DFT results

rVV10 gives C$_6$H$_6$N$_2$O$_2$Te in No. 2 (at 2 GPa) a V/N of 10.2 Å^3/atom.
PET-OMat-S (machine-learned potential) predicts that Cr$_2$Se$_3$ in No. 163 (+3% biaxial strain in the (0001) plane) has a V/N of 21.3 Å^3/atom. In the lab, unstrained Cr2Se3 (R-3) shows a volume of 19.49 Å³/atom (diffraction).